* Ba2CN2Br2 (C2/m): DFT-PBEsol average volume per atom 25.8 Å³ per atom
* BaZnH2O2At2 (Cm): DFT (LDA) average volume per atom 21.9 Å³ per atom
* KNaMgTe2 (I-4m2): DFT (LDA) average volume per atom 31.1 Å³ per atom
* RuO2 (P4_2/mnm), -1.5% isotropic strain within the (110) plane: DFT-r2SCAN average volume per atom 10.2 Å³ per atom; vs experimental value: unstrained RuO2 (P42/mnm): volume 10.46 Å³/atom (diffraction)
* Nb6Cu3Ag (Amm2): PET-OMat-S (machine-learned potential) average volume per atom 16.6 Å³ per atom
* Hf2GaBi3 (P-4m2), -4.5% biaxial strain in the (001) plane: DFT-PBEsol average volume per atom 22.1 Å³ per atom
* ordered Si0.5Ge0.125Sn0.375 (P2): DFT-PBEsol average volume per atom 25.3 Å³ per atom
* Lu2IrNi3 (R-3m): SevenNet-0 (machine-learned potential) average volume per atom 15.4 Å³ per atom
* CuHf2Sb3 (P-4m2): DFT-PBEsol average volume per atom 21.1 Å³ per atom; vs experimental value: volume 22.03 Å³/atom (diffraction)
* α-AgGaO2 (R-3m), -3% isotropic strain within the (0001) plane: DFT-r2SCAN average volume per atom 11.4 Å³ per atom; vs experimental value: unstrained AgGaO2 (Pna21): volume 13.59 Å³/atom (293 K, diffraction)
* ordered Ga0.5Al0.5P (C2/m): DFT (LDA) average volume per atom 20.3 Å³ per atom
* ZrTiV10 (C2/m): DFT-HSE06 average volume per atom 14.2 Å³ per atom
* ordered Si0.5Ge0.5 (I2_12_12_1): DFT-PBEsol average volume per atom 21.3 Å³ per atom
* CsZnAs (Cmcm): MACE-MPA-0 (machine-learned potential) average volume per atom 32.1 Å³ per atom
* Rb2Ag2SeTe (P-6m2), -3% isotropic strain within the (10-10) plane: PET-MAD-S 1.6 (machine-learned potential) average volume per atom 30.8 Å³ per atom
* Ti2TaSi2 (P4/mbm): DFT-r2SCAN average volume per atom 15.2 Å³ per atom
* LuCuO2 (P6_3/mmc), -0.5% isotropic strain within the (10-10) plane: DFT-r2SCAN average volume per atom 14.4 Å³ per atom
* Mg2Sc2MoWO8 (C2/m): r2SCAN+D3(BJ)-ATM (remark: not the ground state) average volume per atom 11.6 Å³ per atom
* ordered In0.25Al0.75As (I-42m): DFT-HSE06 (remark: doubtful: two programs disagree under PBEsol) average volume per atom 24.2 Å³ per atom
* MgHg5ZnTe7 (R3m): MACE-MPA-0 (machine-learned potential) average volume per atom 35.6 Å³ per atom
* MgCaNi2P2 (P-3m1): HSEsol average volume per atom 14.8 Å³ per atom
* RbNaMgCl4 (I4mm): PET-OMat-S (machine-learned potential) average volume per atom 27.7 Å³ per atom
* Zr2Sn (P4/nmm): PET-OMat-S (machine-learned potential) average volume per atom 23.1 Å³ per atom
* BaSrMgP2 (Cmc2_1): DFT-HSE06 average volume per atom 28.5 Å³ per atom